{"formula": "Ag2InSb", "sg": "P4/mmm", "xc": "GGA-PBEsol", "lattice parameter along the a axis [Å]": 4.437, "unit-cell parameter c [Å]": 4.214, "ρ [g/cm^3]": 9.056, "avg. NN distance rNN [Å]": 3.059}
{"formula": "CoAg3", "sg": "Pmm2", "case": "-1.5% uniaxial deformation along [100]", "xc": "GGA-PBEsol", "lattice parameter along the a axis [Å]": 2.688, "b [Å]": 4.593, "unit-cell parameter c [Å]": 4.906, "ρ [g/cm^3]": 10.49, "avg. NN distance rNN [Å]": 2.688, "shortest bond length from Co to its first coordination sphere [Å]": 2.688}
{"formula": "DyHf2Zr", "sg": "Pmm2", "xc": "GGA-PBEsol", "lattice parameter along the a axis [Å]": 3.203, "b [Å]": 5.120, "unit-cell parameter c [Å]": 5.636, "ρ [g/cm^3]": 10.97, "avg. NN distance rNN [Å]": 3.137, "shortest bond length from Dy to its first coordination sphere [Å]": 3.184}
{"formula": "Ta2NbAl9", "sg": "Fmmm", "xc": "GGA-PBE", "lattice parameter along the a axis [Å]": 5.457, "b [Å]": 8.594, "unit-cell parameter c [Å]": 16.37, "ρ [g/cm^3]": 6.036, "avg. NN distance rNN [Å]": 2.726}
{"formula": "Ti3Nb3Al2C4", "sg": "P3m1", "case": "-2% uniaxial deformation along [11-20]", "xc": "GGA-PBEsol", "lattice parameter along the a axis [Å]": 3.067, "unit-cell parameter c [Å]": 18.76, "ρ [g/cm^3]": 5.765, "avg. NN distance rNN [Å]": 2.242, "shortest bond length from C to its first coordination sphere [Å]": 2.054, "distance from C to its farthest first-shell neighbor [Å]": 2.206}
{"formula": "Cs2AgBiBr6", "sg": "Fm-3m", "experiment": "a = 11.25 Å (cubic double perovskite, single crystal, 298 K)", "xc": "GGA-PBEsol", "lattice parameter along the a axis [Å]": 11.19, "ρ [g/cm^3]": 5.038, "avg. NN distance rNN [Å]": 3.002, "shortest bond length from Bi to its first coordination sphere [Å]": 2.841, "distance from Bi to its farthest first-shell neighbor [Å]": 2.841}
{"formula": "CuBF4", "sg": "Cmcm", "xc": "GGA-PBE", "remark": "doubtful", "lattice parameter along the a axis [Å]": 7.374, "b [Å]": 7.586, "average of the 8 shortest interatomic distances from the Cu site [Å]": 2.706}
{"formula": "Cu2NF", "sg": "P-4m2", "case": "at 15 GPa", "xc": "r²SCAN", "lattice parameter along the a axis [Å]": 2.741, "unit-cell parameter c [Å]": 5.542, "ρ [g/cm^3]": 6.387, "avg. NN distance rNN [Å]": 1.892, "shortest bond length from F to its first coordination sphere [Å]": 2.074, "distance from F to its farthest first-shell neighbor [Å]": 2.074}
{"formula": "Fe2ZrSi2", "sg": "I4/mmm", "case": "under biaxial strain of -1.2% in the (001) plane", "xc": "GGA-PBEsol", "lattice parameter along the a axis [Å]": 3.762, "unit-cell parameter c [Å]": 9.438, "ρ [g/cm^3]": 6.443, "avg. NN distance rNN [Å]": 2.357, "shortest bond length from Fe to its first coordination sphere [Å]": 2.219, "distance from Fe to its farthest first-shell neighbor [Å]": 2.219}
{"formula": "SiS2", "sg": "P21/c", "case": "under biaxial strain of +1% in the (100) plane", "experiment": "unstrained SiS2 (Ibam): density = 2020 kg/m³ (298 K)", "xc": "PBE+D3(BJ)", "lattice parameter along the a axis [Å]": 6.141, "b [Å]": 7.788, "unit-cell parameter c [Å]": 5.883, "ρ [g/cm^3]": 2.245, "avg. NN distance rNN [Å]": 2.140, "shortest bond length from S to its first coordination sphere [Å]": 2.138}
{"formula": "Ag3Cu3Sn2", "sg": "Amm2", "case": "under biaxial strain of +2% in the (010) plane", "xc": "GGA-PBE", "lattice parameter along the a axis [Å]": 4.619, "b [Å]": 5.754, "unit-cell parameter c [Å]": 10.53, "ρ [g/cm^3]": 8.916, "avg. NN distance rNN [Å]": 2.770, "shortest bond length from Cu to its first coordination sphere [Å]": 2.642}
{"formula": "CsRbLi4Cl6", "sg": "C2/m", "case": "under biaxial strain of +0.5% in the (001) plane", "xc": "GGA-PBE", "lattice parameter along the a axis [Å]": 6.937, "b [Å]": 12.64, "unit-cell parameter c [Å]": 6.893, "ρ [g/cm^3]": 2.569, "avg. NN distance rNN [Å]": 2.588, "shortest bond length from Rb to its first coordination sphere [Å]": 3.447}
{"formula": "Fe5CoPtNi", "sg": "P4/mmm", "xc": "GGA-PBEsol", "lattice parameter along the a axis [Å]": 3.596, "unit-cell parameter c [Å]": 7.246, "ρ [g/cm^3]": 10.49, "avg. NN distance rNN [Å]": 2.486, "shortest bond length from Pt to its first coordination sphere [Å]": 2.542, "distance from Pt to its farthest first-shell neighbor [Å]": 2.640}
{"formula": "LaPd2As2", "sg": "I4/mmm", "xc": "LDA", "lattice parameter along the a axis [Å]": 4.246, "unit-cell parameter c [Å]": 10.29, "ρ [g/cm^3]": 8.981, "avg. NN distance rNN [Å]": 2.648, "shortest bond length from La to its first coordination sphere [Å]": 3.251, "distance from La to its farthest first-shell neighbor [Å]": 3.335}
{"formula": "NaSnN", "sg": "P63mc", "experiment": "a = 3.331, c = 10.892 Å (220 K, diffraction)", "xc": "r²SCAN", "lattice parameter along the a axis [Å]": 3.333, "unit-cell parameter c [Å]": 10.86, "ρ [g/cm^3]": 4.949, "avg. NN distance rNN [Å]": 2.296}
{"formula": "Nb2O5", "sg": "Pbam", "case": "under biaxial strain of -1.5% in the (001) plane", "experiment": "unstrained Nb2O5 (phase not stated): density = 4.47 g/cm³ (theoretical (fully dense))", "xc": "GGA-PBE", "lattice parameter along the a axis [Å]": 5.653, "b [Å]": 11.96, "unit-cell parameter c [Å]": 3.573, "ρ [g/cm^3]": 3.655, "avg. NN distance rNN [Å]": 1.854, "shortest bond length from Nb to its first coordination sphere [Å]": 1.798}
{"formula": "MnZnO2", "sg": "Pmc21", "case": "under biaxial strain of -2% in the (001) plane", "xc": "GGA-PBE", "lattice parameter along the a axis [Å]": 3.270, "b [Å]": 5.673, "unit-cell parameter c [Å]": 5.510, "ρ [g/cm^3]": 4.949, "avg. NN distance rNN [Å]": 2.012, "shortest bond length from O to its first coordination sphere [Å]": 1.999}
{"formula": "MnFe2Pd3Ni6", "sg": "Pmm2", "case": "under biaxial strain of +1.6% in the (001) plane", "xc": "GGA-PBEsol", "lattice parameter along the a axis [Å]": 3.667, "b [Å]": 3.684, "unit-cell parameter c [Å]": 10.71, "ρ [g/cm^3]": 9.621, "avg. NN distance rNN [Å]": 2.544, "shortest bond length from Mn to its first coordination sphere [Å]": 2.579}
{"formula": "ordered Si0.5Ge0.5", "sg": "Pmma", "xc": "GGA-PBEsol", "lattice parameter along the a axis [Å]": 3.918, "b [Å]": 3.923, "unit-cell parameter c [Å]": 5.531, "ρ [g/cm^3]": 3.935, "avg. NN distance rNN [Å]": 2.381, "shortest bond length from Ge to its first coordination sphere [Å]": 2.398}
{"formula": "RuSe2", "sg": "Pa-3", "experiment": "a = 5.93 Å (C2 (pyrite type), diffraction), density = 8.25 g/cm³ (pyrite)", "xc": "PBE+D3(BJ)", "lattice parameter along the a axis [Å]": 5.937, "ρ [g/cm^3]": 8.219, "avg. NN distance rNN [Å]": 2.469, "shortest interatomic distance involving Ru [Å]": 2.469}
{"formula": "In2O3", "sg": "Pbca", "experiment": "In2O3 (bcc, Ia-3): density = 7.18 g/cm³", "xc": "r²SCAN", "lattice parameter along the a axis [Å]": 5.515, "b [Å]": 5.700, "unit-cell parameter c [Å]": 15.95, "ρ [g/cm^3]": 7.356, "avg. NN distance rNN [Å]": 2.128, "shortest bond length from O to its first coordination sphere [Å]": 2.109}
{"formula": "FeCo7", "sg": "P-6m2", "case": "under biaxial strain of +0.8% in the (0001) plane", "xc": "GGA-PBEsol", "lattice parameter along the a axis [Å]": 4.949, "unit-cell parameter c [Å]": 3.977, "ρ [g/cm^3]": 9.219, "avg. NN distance rNN [Å]": 2.448, "shortest bond length from Fe to its first coordination sphere [Å]": 2.452, "distance from Fe to its farthest first-shell neighbor [Å]": 2.475}
{"formula": "FeCoPtNi", "sg": "P2/m", "xc": "GGA-PBEsol", "lattice parameter along the a axis [Å]": 4.359, "b [Å]": 2.632, "unit-cell parameter c [Å]": 4.418, "ρ [g/cm^3]": 12.69, "avg. NN distance rNN [Å]": 2.546, "cell angle beta (conventional cell) [deg]": 107.9}
{"formula": "Ta6CN2", "sg": "P312", "case": "+1.2% uniaxial deformation along [0001]", "xc": "LDA", "lattice parameter along the a axis [Å]": 5.255, "unit-cell parameter c [Å]": 4.941, "ρ [g/cm^3]": 15.82, "avg. NN distance rNN [Å]": 2.144, "shortest bond length from Ta to its first coordination sphere [Å]": 2.143, "distance from Ta to its farthest first-shell neighbor [Å]": 2.152}
{"formula": "TaNb6N7", "sg": "P-6m2", "case": "under biaxial strain of -2.4% in the (0001) plane", "xc": "GGA-PBE", "lattice parameter along the a axis [Å]": 2.888, "unit-cell parameter c [Å]": 20.39, "ρ [g/cm^3]": 9.435, "avg. NN distance rNN [Å]": 2.212, "shortest bond length from Nb to its first coordination sphere [Å]": 2.212, "distance from Nb to its farthest first-shell neighbor [Å]": 2.220}
{"formula": "Ni3Al4", "sg": "C2/m", "xc": "GGA-PBEsol", "lattice parameter along the a axis [Å]": 11.29, "b [Å]": 3.842, "unit-cell parameter c [Å]": 4.752, "ρ [g/cm^3]": 4.804, "avg. NN distance rNN [Å]": 2.393, "cell angle beta (conventional cell) [deg]": 107.8}
{"formula": "YCo3B2", "sg": "P6/mmm", "case": "under biaxial strain of +3% in the (0001) plane", "experiment": "unstrained YCo3B2 (P6/mmm): a = 5.051, c = 3.035 Å (diffraction)", "xc": "GGA-PBE", "lattice parameter along the a axis [Å]": 5.150, "unit-cell parameter c [Å]": 2.933, "ρ [g/cm^3]": 7.081, "avg. NN distance rNN [Å]": 2.229, "shortest bond length from Y to its first coordination sphere [Å]": 2.933, "distance from Y to its farthest first-shell neighbor [Å]": 2.974}
{"formula": "W2CrAlN2", "sg": "P4mm", "xc": "GGA-PBEsol", "lattice parameter along the a axis [Å]": 2.890, "unit-cell parameter c [Å]": 7.986, "ρ [g/cm^3]": 11.82, "avg. NN distance rNN [Å]": 2.163, "shortest bond length from W to its first coordination sphere [Å]": 2.077, "distance from W to its farthest first-shell neighbor [Å]": 2.194}
{"formula": "ZrSnS2Se2", "sg": "P3m1", "case": "+1% uniaxial strain along [1-100]", "xc": "PBE+D3(BJ)", "lattice parameter along the a axis [Å]": 3.745, "unit-cell parameter c [Å]": 11.77, "ρ [g/cm^3]": 5.048, "avg. NN distance rNN [Å]": 2.619, "shortest bond length from Sn to its first coordination sphere [Å]": 2.601, "distance from Sn to its farthest first-shell neighbor [Å]": 2.703}
{"formula": "Mg2AlTaO6", "sg": "Fm-3m", "xc": "GGA-PBEsol", "lattice parameter along the a axis [Å]": 7.574, "ρ [g/cm^3]": 5.390, "avg. NN distance rNN [Å]": 2.018}
{"formula": "Cr5B3", "sg": "I4/mcm", "experiment": "a = 5.46, c = 10.64 Å (diffraction)", "xc": "GGA-PBE", "lattice parameter along the a axis [Å]": 5.434, "unit-cell parameter c [Å]": 9.940, "ρ [g/cm^3]": 6.618, "avg. NN distance rNN [Å]": 2.087, "shortest bond length from Cr to its first coordination sphere [Å]": 2.159, "distance from Cr to its farthest first-shell neighbor [Å]": 2.483}
{"formula": "Zn2PI", "sg": "R3m", "case": "at 1 GPa", "xc": "GGA-PBEsol", "lattice parameter along the a axis [Å]": 4.009, "unit-cell parameter c [Å]": 20.97, "ρ [g/cm^3]": 4.927, "avg. NN distance rNN [Å]": 2.383, "shortest bond length from Zn to its first coordination sphere [Å]": 2.240, "distance from Zn to its farthest first-shell neighbor [Å]": 2.316}